Computed values

Measurements on ZrO2 (tetragonal, P42/nmc) find a smallest direct gap of 5.87 eV (film, nanostructure, 5 nm layers in Al2O3 nanolaminate, Al2O3 absorption subtracted, optical transmission and reflection). With GW (G0W0 from PBE), we obtain for tetragonal zirconium oxide a theoretical smallest direct gap of 5.594 eV.
Calculations on ordered Sn$_{0.25}$Si$_{0.75}$ (space group R3m) with PBE yield a theoretical smallest direct gap of 0.254 eV.
In experiments on unstrained PbWO4 (P21/c), the optical gap is 3.75 eV (6 K, exciton band from reflectance with Kramers-Kronig analysis). Calculations on raspite (PbWO4) (space group P21/c) (-0.5% uniaxial strain along [100]) with PBE yield a theoretical smallest direct gap of 2.635 eV.
With PBE, we obtain for NaLaPb2O6 (space group I-42m) (on the lattice of NaLaTi2O6) a hole mass (harmonic mean over directions) of 0.565 m_e.
With SevenNet-0 (machine-learned potential), we obtain for Ca3NP (space group Pm-3m) (remark: without LO-TO splitting) a highest zone-center phonon frequency of 364 cm-1.
Calculations on ScSbSe2Te (space group R3m) with GW (G0W0 from PBE) yield a theoretical band gap of 0.80 eV.
In experiments on Ba (Im-3m), the bulk modulus is 10.3 GPa (300 K). Calculations on elemental barium-I with r²SCAN+D4 yield a bulk modulus of 9 GPa.
Calculations on SnGeSi2O8 (space group Pm) (+2% biaxial strain in the (001) plane) with rigid-ion Morse (force field) yield a volume of 9.7 Å³/atom.
Calculations on WMoO6 (space group P21/m) with PBEsol yield a shortest distance from O to its first shell of neighbours of 1.718 Å and a longest distance from O to its first shell of neighbours of 1.900 Å.
Calculations on CoFe$_9$PdPt (space group Pm) (uniaxially strained by +1.6% along [001]) with PBEsol yield a theoretical band gap of 0.00 eV.
As measured, CuCrO2 (R-3m) has an ordered moment of 2.8 μB (single crystal, for Cr, 5 K, neutron diffraction). With LDA+U, we obtain for CuCrO2 (space group C2/m) a largest spin moment on one atom of 2.874 μB.
With PBE, we obtain for HfSi$_6$Ta$_2$ (space group C222) ((010) in-plane biaxial strain of +1.6%) a density of states within about 0.2 eV of the Fermi level of 0.225 states/eV per atom, an energy relative to the unstrained cell of 10.07 meV/atom and a mean in-plane stress, positive in tension of 6.509 GPa.